Simulation summary

BiSbSeTe2 in No. 166 / HSE06+D3(BJ) / theoretical minimum direct band gap: 0.488 eV / harmonic mean of the directional hole effective masses: 0.158 mₑ
Sn3GeS4Se4 in Pm, sheet, 2 layers / r2SCAN+rVV10 / theoretical minimum direct band gap: 0.861 eV
CdS in No. 136 / HISS / theoretical minimum direct band gap: 2.744 eV [experiment: CdS (greenockite, P63mc): band gap 2.4 eV]
Cd5ZnS2Se4 in No. 157 / HSE06 hybrid DFT / theoretical minimum direct band gap: 1.882 eV
B4P2AsSb in Cm / DFT (PBEsol) / theoretical minimum direct band gap: 0.935 eV
Li3NbO4 in I4/mmm / HSE06 hybrid DFT / theoretical minimum direct band gap: 2.733 eV
NaICl2 in No. 194, (10-10) surface plane, 7.6 Å slab / DFT-LDA / theoretical minimum direct band gap: 1.274 eV
Cs2RbAsF6 in Fm-3m / optB88-vdW / theoretical minimum direct band gap: 4.574 eV
SrO2 in No. 71, (010) surface plane, 10.9 Å slab / DFT (PBEsol) / theoretical minimum direct band gap: 1.359 eV
In2Sb4Se4Te5 in No. 8, 2D form, 2 ML / HSE06+D3(BJ) / theoretical minimum direct band gap: 0.685 eV
Cu2SiS3 in Cmc21, (110) surface, 16.3 Å film / HISS / theoretical minimum direct band gap: 3.406 eV [experiment: bulk Cu2SiS3 (Cc): band gap 2.56 eV (powder)]
MgCd2Te3 in Cmc21, (110) surface, 4.5 Å film / sX-LDA / theoretical minimum direct band gap: 2.897 eV
At in No. 64 / HSE12s / theoretical minimum direct band gap: 1.631 eV
LiTlZnSe2 in No. 12, (010) surface plane, 6.2 Å slab / HSE12+SOC / theoretical minimum direct band gap: 2.765 eV
Pb2CdO2I2 in No. 12 / HISS / theoretical minimum direct band gap: 3.593 eV / harmonic mean of the directional hole effective masses: 1.000 mₑ
SrMgBiI in No. 166 / HISS / theoretical minimum direct band gap: 2.282 eV
Cu2ZnI4 in No. 121, (101) surface plane, 5.3 Å slab / HSE06 hybrid DFT / theoretical minimum direct band gap: 3.727 eV [experiment: Cu2ZnI4 (I-42m): band gap 3.1 eV (film, optical absorption)]
ordered Ga0.2Al0.8As0.6Sb0.4 in No. 119, (100) surface plane, 6.2 Å slab / HISS / theoretical minimum direct band gap: 1.022 eV
CsK2Br3 in Immm, (010) surface, 10.3 Å film / r2SCAN+D4 / theoretical minimum direct band gap: 5.031 eV
GaAlNAs in No. 17, (110) surface plane, 3.6 Å slab / HSE06 hybrid DFT / theoretical minimum direct band gap: 3.350 eV
SnSi6C in No. 8, (010) surface plane, 3.6 Å slab / TM / theoretical minimum direct band gap: 0.722 eV
Bi2Te3 in No. 160, 2D form, 1 ML / evGW0@r2SCAN / theoretical minimum direct band gap: 1.988 eV [experiment: bulk Bi2Te3 (R-3m): smallest direct gap 0.18 eV]
Rb2TeSe2 in No. 36, (110) surface plane, 12.7 Å slab / HSE06 hybrid DFT / theoretical minimum direct band gap: 1.965 eV
Sb2AsS2 in C2/m, sheet, 1 layer / HSE06+D3 / theoretical minimum direct band gap: 1.796 eV